Computed values

| compound | symmetry | case | functional | remark | result | experimental value |
|---|---|---|---|---|---|---|
| BiLaO2S | P3m1, No. 156 | - | RPA@r2SCAN | doubtful: it includes the strain energy of another functional's geometry | energy of formation -2.21 eV/atom | - |
| InTe | Fm-3m | +3% shear strain between [001] and [110] | hybrid DFT (HSE06) | - | calculated band gap 0.00 eV | unstrained InTe (tetragonal TlSe-type, I4/mcm): band gap = 0.4 eV (77 K, scanning tunnelling spectroscopy) |
| SrPtSb-type AsBaPt | - | - | DFT (r2SCAN) | - | lowest optical phonon at the zone centre (negative if imaginary) 69.93 cm⁻¹ | - |
| rock-salt CZr | Fm-3m, No. 225 | +1% uniaxial strain parallel to [111] | hybrid DFT (HSE06) | - | density of states within about 0.2 eV of the Fermi level 0.104 states/eV per atom; energy relative to the unstrained cell 1.743 meV/atom; uniaxial stress, positive in tension 4.286 GPa | - |
| PtS4Se2V2 | C2/m, No. 12 | in the PtNb2S4Se2 lattice | BEEF-vdW | - | calculated band gap 0.00 eV | - |
| B4VZr2 | Immm, No. 71 | under biaxial strain of -1.2% in the (001) plane | DFT-PBEsol | - | density of states within about 0.2 eV of the Fermi level 0.405 states/eV per atom; energy relative to the unstrained cell 3.964 meV/atom; mean in-plane stress, positive in tension -4.979 GPa | - |
| Ba2BiSbO6 | R-3 | at 2 GPa | DFT (r2SCAN) | without LO-TO splitting | top optical phonon 699 cm-1 | - |
| CuHg4 | I4/mmm, No. 139 | - | HSE12 | - | volume 21.5 Å³/atom | - |
| K6O2S | P-31m | - | PBEsol0 | - | calculated band gap 2.76 eV | - |
| H4NNaS4W | I-4, No. 82 | - | optPBE-vdW | without LO-TO splitting | top optical phonon 3188 cm-1 | - |
| FNTh | R-3m, No. 166 | - | hybrid DFT (HSE06) | without LO-TO splitting | top optical phonon 577 cm-1 | - |
| BaCaSi4 | I-4m2 | - | SOGGA | - | volume 21.9 Å³/atom | - |